DFT results

At the PBE+D3(BJ) level, Hf3Ti2Se6Te4 in P3m1 shows a density of states within about 0.4 eV of the Fermi level of 0.293 states/eV per atom.
According to GGA-PBEsol, Pd7Al2Ga2 in P-6m2 has a density of states within about 0.4 eV of the Fermi level of 0.378 states/eV per atom.
At the optB88-vdW level, NiCr2O4 in Fd-3m ((001) in-plane biaxial strain of +4.5%) shows a density of states within about 0.4 eV of the Fermi level of 0.475 states/eV per atom, a spin polarisation near the Fermi level of 99.56 % and a largest spin moment on one atom of 2.661 μB. In the lab, unstrained NiCr2O4 (Fddd) shows an ordered moment of 1.83 μB (for Ni, 2 K, neutron powder diffraction).
At the PW91 level, CoPt2Ni3Si6 in P4mm shows a density of states within about 0.4 eV of the Fermi level of 0.275 states/eV per atom.
At the GGA-PBEsol level, W2Mo5CrN8 in Pm (-3% [010] uniaxial strain, lateral dimensions fixed) shows a density of states within about 0.4 eV of the Fermi level of 0.418 states/eV per atom, an energy relative to the unstrained cell of 19.55 meV/atom and a uniaxial stress, positive in tension of -22.27 GPa.
At the GGA-PBE level, MnCu7Bi4 in Amm2 shows a density of states within about 0.4 eV of the Fermi level of 0.423 states/eV per atom, a spin polarisation near the Fermi level of -15.26 % and a largest spin moment on one atom of 3.404 μB.
According to DFT-LDA, Nb2SSe2Te in P3m1 (P3m1 chemical order, 8% hetero-pairs) has a density of states within about 0.4 eV of the Fermi level of 0.786 states/eV per atom.
According to DFT-LDA, CdZnO2 in P4mm (remark: doubtful) has a density of states within about 0.4 eV of the Fermi level of 0.099 states/eV per atom.
At the GFN1-xTB (tight binding) level, W3NbS7Se in P3m1 ((0001) in-plane biaxial strain of +1%) shows a density of states within about 0.4 eV of the Fermi level of 0.247 states/eV per atom, an energy relative to the unstrained cell of 2.321 meV/atom and a mean in-plane stress, positive in tension of 2.031 GPa.
At the GGA-PBEsol level, W3VS8 in Pmm2 shows a density of states within about 0.4 eV of the Fermi level of 0.233 states/eV per atom.
According to GGA-PBE, HfZrTiN3 in C2/m ((001) in-plane biaxial strain of +0.5%) has a density of states within about 0.4 eV of the Fermi level of 0.321 states/eV per atom.
At the GGA-PBEsol level, AgSbAsI in Pmc21 shows a density of states within about 0.4 eV of the Fermi level of 0.328 states/eV per atom.